optB88-vdW run on Ti₂Mo₂Ge₃Si₅ in Amm2 finished: cell volume per atom = 15.0 A^3/atom
PBEsol run on Fe₂Pt in R32 finished: cell volume per atom = 13.0 A^3/atom
PET-OMAD-S (machine-learned potential) run on rock-salt CsH in Fm-3m finished: cell volume per atom = 30.6 A^3/atom [experimental value: volume = 32.40 Å³/atom (diffraction)]
PBEsol run on Hf₂ZrTiO₈ in C222 finished: cell volume per atom = 13.3 A^3/atom
r2SCAN+D4 run on carborundum in Pmma, at 4 GPa finished: cell volume per atom = 10.3 A^3/atom [experimental value: SiC (R3m) at ambient pressure: volume = 10.33 Å³/atom (diffraction)]
PBEsol run on Fe₂CoNiB₄ in Pm, +2% biaxial strain in the (010) plane finished: cell volume per atom = 7.8 A^3/atom
MACE-MPA-0 (machine-learned potential) run on B6N3AsP2 in Cm, +1% biaxial strain in the (001) plane finished: cell volume per atom = 9.4 A^3/atom
r²SCAN run on TiSnSi2O8 in P3, at 4 GPa finished: cell volume per atom = 17.1 A^3/atom